Simulation summary

crystal, method, phonon-limited resistivity at 300 K [μΩ cm], measured
CHf2In MAX phase, PBEsol, 12.2, "resistivity 20 μΩ cm (polycrystal, 295 K)"